Computed values

[DFT-PBE] RuAl2 intermetallic (I4/mmm, tetragonal), uniaxial strain ∥ [100]: -1.5%: volume = 14.0 Å³/atom
[DFT (r2SCAN)] Ti7CN6 (R-3m, rhombohedral): volume = 9.6 Å³/atom
[DFT-PBEsol] NbWAl10 (P312), -0.75% biaxial strain in the (0001) plane: volume = 15.4 Å³/atom
[PET-MAD-S 1.6+D3(BJ) (machine-learned potential)] Ga5Al2P2As5 (R3m, rhombohedral): volume = 21.8 Å³/atom
[vdW-DF-cx] ordered Hf0.25Zr0.375Ti0.375N (P2/m, monoclinic): volume = 11.0 Å³/atom
[DFT-PBEsol] Zr6CN5 (C2/m, monoclinic): volume = 12.0 Å³/atom
[PET-OMat-S (machine-learned potential)] In2Ga2P3As (R3m): volume = 24.4 Å³/atom
[DFT (LDA)] Ti2Ag intermetallic (I4/mmm, tetragonal): volume = 16.0 Å³/atom
[DFT (LDA)] B2 TiRu (Pm-3m, cubic), P = 6 GPa: volume = 13.5 Å³/atom [observed: TiRu (Pm-3m) at ambient pressure: volume = 14.47 Å³/atom (diffraction)]
[DFT-PBE] face-centered cubic Pt: volume = 15.6 Å³/atom [observed: volume = 15.09 Å³/atom (diffraction)]
[MACE-MPA-0 (machine-learned potential)] GdGa2AlO6 (gadolinium gallium aluminum oxide) (R3, rhombohedral): volume = 10.7 Å³/atom
[PET-OMat-S (machine-learned potential)] BaSrMgReO6 (F-43m, cubic), uniaxial strain ∥ [001]: +0.75%: volume = 13.2 Å³/atom
[DFT-PBEsol] BaPbTi2O6 (barium lead titanium oxide) (Pmm2, orthorhombic), ε_biax = -3% in the (001) plane: volume = 13.0 Å³/atom
[PET-OMAD-S (machine-learned potential)] InAlPAs (Pmm2), at 2 GPa: volume = 23.4 Å³/atom
[rev-vdW-DF2] TiSSe (P-3m1, trigonal): volume = 20.8 Å³/atom
[PET-MAD-S 1.6 (machine-learned potential)] wurtzite InP (P63mc), +2% uniaxial strain along [0001]: volume = 26.0 Å³/atom [observed: unstrained InP (F-43m): volume = 25.03 Å³/atom (diffraction)]
[PET-OMat-S (machine-learned potential)] CsLuS2 (cesium lutetium sulfide) (R-3m, rhombohedral): volume = 28.1 Å³/atom
[DFT (r2SCAN)] LiNbSe3 (lithium niobium selenide) (C2, monoclinic): volume = 22.2 Å³/atom
[SCAN] ordered Sn0.1Ge0.9 (Imm2, orthorhombic): volume = 24.1 Å³/atom
[DFT-PBE] CuBiO2 (copper bismuth oxide) (R-3m, rhombohedral): volume = 13.6 Å³/atom
[EAM (force field)] A15 W: volume = 16.6 Å³/atom [observed: volume = 16.42 Å³/atom (diffraction)]
[GFN1-xTB (tight binding)] willemite-II Si3N4, P = 2 GPa: volume = 10.3 Å³/atom [observed: Si3N4 (P63/m) at ambient pressure: volume = 10.40 Å³/atom (295 K, diffraction)]
[DFT-PBE] Sm4FeCd intermetallic (F-43m, cubic): volume = 26.7 Å³/atom
[GFN1-xTB (tight binding)] ordered Ga0.8Al0.2As (I-4, tetragonal), ε_biax = -0.8% in the (001) plane: volume = 23.4 Å³/atom
[Vashishta (force field)] 27R-SiC, ε_biax = +1% in the (0001) plane: volume = 10.4 Å³/atom [observed: unstrained SiC (27-layer polytype, R3m): volume = 10.34 Å³/atom (diffraction)]
[DFT-PBE] In3GaP4 (Pm): volume = 25.0 Å³/atom
[r2SCAN+D3(BJ)] GeC (P63/mmc): volume = 17.7 Å³/atom
[MACE-MPA-0 (machine-learned potential)] ordered Ba0.5Sr0.5HfO3 (R3m, rhombohedral) (remark: doubtful): volume = 14.5 Å³/atom
[DFT-PBEsol] CsKMnF6 (cesium potassium manganese fluoride) (F-43m, cubic): volume = 17.6 Å³/atom
[DFT-PBEsol] LaCuOS (P4/nmm, tetragonal), uniaxial strain ∥ [110]: -1.5%: volume = 16.2 Å³/atom [observed: unstrained LaCuOS (P4/nmm): volume = 17.00 Å³/atom (diffraction)]
[DFT-PBE] MnP-type CrP (Pnma, orthorhombic), ε_biax = -3% in the (100) plane: volume = 11.7 Å³/atom [observed: unstrained CrP (Pnma): volume = 12.47 Å³/atom (diffraction)]
[revPBE] MgPbSe2 (magnesium lead selenide) (P3m1, trigonal): volume = 33.9 Å³/atom